First-principles data

According to HSE06, Mo4PdSi5 (P4/mmm) has a V/N of 13.8 A^3/atom. At the rMS-RPBEl level, V4WRu (P4/mmm) shows a V/N of 13.7 A^3/atom. At the r2SCAN level, MgGdPtGe2 (I-4m2) shows a V/N of 18.9 A^3/atom. According to PBEsol, LuInGa2N4 (P3m1) has a V/N of 13.6 A^3/atom. According to PBEsol, Na2LiTaS4 (P-42m) (under uniaxial strain of +2% in the [100] direction) has a V/N of 36.2 A^3/atom. At the LDA level, Sc2SeS (P6_3/mmc) shows a V/N of 17.7 A^3/atom. According to MACE-MPA-0 (machine-learned potential), MoWIrCu (F222) has a V/N of 14.5 A^3/atom. At the r2SCAN level, SrCaGe2Se4 (P2/m) (+1.2% biaxial strain in the (001) plane) shows a V/N of 26.1 A^3/atom. At the WC level, K2LiBi (Cmcm) shows a V/N of 36.7 A^3/atom. According to r2SCAN, TiGa (Cmcm) has a V/N of 15.9 A^3/atom. At the WC level, Na2LiInI4 (I4/mmm) shows a V/N of 33.4 A^3/atom. According to MACE-MPA-0 (machine-learned potential), L11 PtPd has a V/N of 15.5 A^3/atom. At the LDA level, Sn3Ge2C (I-4m2) (under uniaxial strain of +1% in the [001] direction) shows a V/N of 23.6 A^3/atom. At the r2SCAN level, Ti3Ni3In2Ga (Amm2) shows a V/N of 15.1 A^3/atom. According to TM, Mg3MoP4 (Pmn2_1) (under uniaxial strain of +0.5% in the [100] direction) has a V/N of 23.3 A^3/atom. According to r2SCAN+D3(BJ)-ATM, Y3PdAg2 (P4/mmm) has a V/N of 22.7 A^3/atom. Measurements on ZnSe (F-43m) find a volume of 22.55 Å³/atom (diffraction). According to Stillinger-Weber (force field), ZnSe (zinc selenide) (R3m) has a V/N of 22.8 A^3/atom. According to PET-OMat-S (machine-learned potential), CrP2 (chromium diphosphide) (P6_3/mmc) has a V/N of 14.5 A^3/atom. According to r2SCAN+rVV10, CaGeI4 (C2/m) has a V/N of 37.9 A^3/atom. According to r2SCAN, ZrPt2Ni (P4/mmm) has a V/N of 15.2 A^3/atom. At the CHGNet 0.3.0 (machine-learned potential) level, NbMoPd (P4/nmm) ((001) biaxial strain, ε = -2%) shows a V/N of 16.4 A^3/atom. At the HSE06 level, Pt2AuZn3 (P4/mmm) shows a V/N of 14.9 A^3/atom. According to HSE06, BaMg4Ga2Si (P4/mmm) has a V/N of 24.1 A^3/atom. According to r2SCAN+rVV10, Ir2Ni4In2BC (I4/mmm) has a V/N of 12.4 A^3/atom.